formula	space group	case	theory	result	experiment
Co3Ni3Sb2	P4mm	-	PBEsol	lattice constant a 3.663 Å; lattice constant c 7.316 Å	-
GaAl3O6	R3	Si_{Al} (site 2 of 3), 1 in 12	PBEsol	lattice constant a 4.851 Å; lattice constant c 13.16 Å; mean distance from the doped site to its 6 nearest neighbours 1.828 Å; change in volume per atom 1.096 %	-
Zr5HfCN5	P3m1	O_{N} (site 1 of 5), 1 in 15	PBEsol	lattice constant a 3.229 Å; lattice constant c 15.79 Å; mean distance from the doped site to its 6 nearest neighbours 2.349 Å; change in volume per atom 0.071 %	-
CdZnO2	Pmn21	Al_{Zn}, 1 in 8	PBEsol	lattice constant a 3.353 Å; lattice constant b 6.099 Å; lattice constant c 5.314 Å; mean distance from the doped site to its 4 nearest neighbours 1.805 Å; change in volume per atom -0.540 %	-
t-BaSnF4	-	-	PBE+D3(BJ)	lattice constant a 4.404 Å; lattice constant c 10.88 Å; density 5.223 g/cm³; mean distance to the nearest neighbour 2.347 Å; mean spacing of the layers 10.88 Å	a = 4.352 Å (298 K, neutron powder diffraction), density = 5.15 g/cm³ (tetragonal, X-ray density)
CdAl4O7	C2/c	Hg_{Al} (site 2 of 2), 12.5% Hg	r2SCAN	lattice constant a 13.04 Å; lattice constant b 9.097 Å; lattice constant c 5.385 Å; mean distance from the doped site to its 4 nearest neighbours 2.203 Å; change in volume per atom 4.139 %	-
CoNi3Si4	R3	Mn_{Co}, 1 in 4	PBE	lattice constant a 6.355 Å; lattice constant c 7.756 Å; mean distance from the doped site to its 7 nearest neighbours 2.385 Å; change in volume per atom 0.181 %	-
Hf2SnSiO8	I-4m2	-	PBEsol	lattice constant a 6.681 Å; lattice constant c 6.361 Å; density 7.390 g/cm³; mean distance to the nearest neighbour 1.839 Å; mean distance from Hf to its 4 nearest neighbours 2.112 Å	-
Ge3Si7	P1	-	r2SCAN	lattice constant a 3.889 Å; lattice constant b 5.501 Å; lattice constant c 10.29 Å	-
β-GaAlO3	-	N_{O} (next to 3 Al and 1 Ga), 5.56% N	PBE	lattice constant a 12.25 Å; lattice constant b 2.999 Å; lattice constant c 5.793 Å; mean distance from the doped site to its 4 nearest neighbours 2.010 Å; change in volume per atom 0.886 %	-
β-Sn3N4	P63/m	S_{N} (site 2 of 2), 1 in 16	PBE	lattice constant a 9.115 Å; lattice constant c 3.494 Å; mean distance from the doped site to its 3 nearest neighbours 2.504 Å; change in volume per atom 4.612 %	-
α-Si3N4	P31c	S_{N} (site 4 of 4), 1 in 16	PBE	lattice constant a 7.890 Å; lattice constant c 5.704 Å; mean distance from the doped site to its 3 nearest neighbours 2.181 Å; change in volume per atom 2.889 %	-
m-HfO2	-	Y_{Hf}, 1 in 8	PBEsol	lattice constant a 5.195 Å; lattice constant b 5.183 Å; lattice constant c 5.300 Å; mean distance from the doped site to its 7 nearest neighbours 2.260 Å; change in volume per atom 2.606 %	-
Ba2PbTiO6	P4mm	-	PBE	lattice constant a 5.851 Å; lattice constant c 4.359 Å	-
chalcopyrite CuInSe2	-	-	r2SCAN	lattice constant a 5.809 Å; lattice constant c 11.66 Å	a = 5.8, c = 11.5 Å (chalcopyrite)
Sr2ZrTiO6	I4/m	P_{O} (6-fold site), 1 in 24	PBEsol	lattice constant a 5.652 Å; lattice constant c 8.300 Å; mean distance from the doped site to its 2 nearest neighbours 2.398 Å; change in volume per atom 4.193 %	-
MgCNi3	R-3m	B_{C}, 1 in 7	PBE	lattice constant a 5.409 Å; lattice constant c 6.632 Å; mean distance from the doped site to its 6 nearest neighbours 1.957 Å; change in volume per atom 0.601 %	-
Hf2CN	R-3m	under -0.5% of biaxial strain in the (0001) plane ({111} on the underlying cubic axes)	PBEsol	lattice constant a 3.206 Å; lattice constant c 31.57 Å	-
ZnIn2S4	P63mc	Cu substituting for Zn, 1 in 6	r²SCAN+D3(BJ)	lattice constant a 3.859 Å; lattice constant c 24.52 Å; mean distance from the doped site to its 4 nearest neighbours 2.314 Å; change in volume per atom -0.455 %	-
BiSbSe3	-	2D slab	r2SCAN	lattice constant a 4.096 Å; height between the outermost atoms 6.932 Å	-
Ni	-	(11-20) surface slab, about 8 Å thick	PBE	lattice constant a 4.080 Å; lattice constant b 4.304 Å; mean distance to the nearest neighbour 2.385 Å; height between the outermost atoms 5.990 Å	-
NaCaBO3	C2/c	-	r2SCAN	lattice constant a 5.089 Å; lattice constant b 9.530 Å; lattice constant c 6.197 Å; β of the conventional cell 103.2 °	-
Zr4PtZn	C2/m	-	LDA	lattice constant a 11.16 Å; lattice constant b 3.301 Å; lattice constant c 6.487 Å; density 9.059 g/cm³; mean distance to the nearest neighbour 2.844 Å; β of the conventional cell 106.5 °	-
Ti2CSn MAX phase	-	-	PBE	lattice constant a 3.175 Å; lattice constant c 13.77 Å	a = 3.16, c = 13.67 Å (MAX phase)
TaWS2Se2	P-6m2	Bi substituting for Ta, 1 in 4	PBE+D3(BJ)	lattice constant a 3.317 Å; lattice constant c 12.58 Å; mean distance from the doped site to its 6 nearest neighbours 2.790 Å; change in volume per atom 3.428 %	-
CaMgAsI	Pmm2	Ge substituting for As, 1 in 8	PBEsol	lattice constant a 4.528 Å; lattice constant b 4.607 Å; lattice constant c 6.864 Å; mean distance from the doped site to its 4 nearest neighbours 2.713 Å; change in volume per atom 0.045 %	-
In2Ga2Se3Te	P3m1	Bi_{Te}, 1 in 4	PBE+D3(BJ)	lattice constant a 3.965 Å; lattice constant c 16.66 Å; mean distance from the doped site to its 3 nearest neighbours 2.743 Å; change in volume per atom -0.508 %	-
Ag2Cu3Se4	P-43m	-	PBEsol	lattice constant a 5.741 Å	-
ScMnO3	P63cm	-	PBEsol	lattice constant a 5.797 Å; lattice constant c 11.16 Å	a = 5.83 Å (hexagonal, LuMnO3 type)
TaSiCSn	Pmm2	-	PBE	lattice constant a 2.996 Å; lattice constant b 3.101 Å; lattice constant c 7.345 Å	-
CdZnTe2	R3m	I substituting for Te (next to 1 Cd and 3 Zn), 6.25% I	r2SCAN	lattice constant a 4.517 Å; lattice constant c 44.22 Å; mean distance from the doped site to its 4 nearest neighbours 3.007 Å; change in volume per atom 2.256 %	-
InGa2P3	P3m1	Mg_{Ga} (site 1 of 2), 1 in 8	PBEsol	lattice constant a 3.955 Å; lattice constant c 9.786 Å; mean distance from the doped site to its 4 nearest neighbours 2.478 Å; change in volume per atom 1.261 %	-